Calculated properties

Formula	Symmetry	Case	Functional	Remark	Result	experimental value
scheelite SrWO4	I41/a	(001) surface, 5.9 Å film	GGA-PBEsol	-	computed band gap E$_{g}$ 4.47 eV	-
FeB-type zirconium monosilicide	-	(100) slab, 6.9 Å film	GGA-PBEsol	-	surface energy σ 2.55 J/m^2	-
HfS3	P21/m	sheet, 2 layers	DFT-LDA	-	computed direct band gap 0.944 eV	HfS3 (monoclinic ZrSe3-type, P21/m): smallest direct gap 2.3 eV (nanostructure, UV-vis-NIR absorption)
hexagonal Re$_{2}$N	P6$_{3}$/mmc	-	GGA-PBEsol	-	density of states within about 0.4 eV of the Fermi energy 0.388 states/eV per atom	-
Al2InGa3As2N4	P1	-	PET-MAD-S 1.6 (machine-learned potential)	-	bulk elastic modulus 131 GPa	-
omega-phase titanium	-	(11$\bar{2}$0) slab, 9.0 Å film	GGA-PBEsol	-	electron work function 4.47 eV	Ti (P63/mmc): work function 4.33 eV
monoclinic Ga$_{2}$Al$_{2}$SiO$_{8}$	Cm	$\mathrm{Zn_{Al}}$ (6-fold site), 1 in 4	GGA-PBE	-	ΔE$_{sub}$ 5.90 eV	-
tetragonal Co$_{2}$NiAl	I4/mmm	(100) slab, 3.6 Å film	GGA-PBE	-	computed band gap E$_{g}$ 0.00 eV	-
indium(III) phosphide (InP)	-	thin (110)-oriented layer, about 10 Å thick	HSE06@PBE	-	ionization potential (IP) 5.56 eV	-
NbWCN	P3m1	(11-20) surface, 4.4 Å film	DFT-LDA	doubtful: it includes the strain energy of another functional's geometry	surface energy σ 3.86 J/m^2	-
orthorhombic CsHClF	Ima2	(010) slab, 3.4 Å film	LAK	-	ionization potential (IP) 6.95 eV	-
Ti2HfCN2	Immm	-	MACE-MPA-0 (machine-learned potential)	-	formation enthalpy -1.52 eV per atom	-
rhombohedral PbCdSeTe	R3m	-	HSE06@PBE	-	computed band gap E$_{g}$ 0.50 eV	-
monoclinic CaCdF$_{4}$	C2/m	(100) slab, 12.5 Å film	HSE06@PBE	-	computed band gap E$_{g}$ 6.49 eV	-
monoclinic La$_{2}$Y$_{3}$LuO$_{9}$	Cm	neutral $\mathrm{La_{Y}}$ (site 1 of 3), 30-atom cell, from the pure elements	PET-OMat-S (machine-learned potential)	-	formation energy E$_{f}$ 0.34 eV	-
ordered Al₀.₅In₀.₅GaS₃	#146	neutral In-on-Ga antisite defect (site 1 of 2), supercell of 30 atoms	HSEsol	doubtful	computed max. energy gap near E$_{F}$ 2.354 eV; computed energy of the lowest unoccupied state relative to the highest occupied state 2.354 eV	-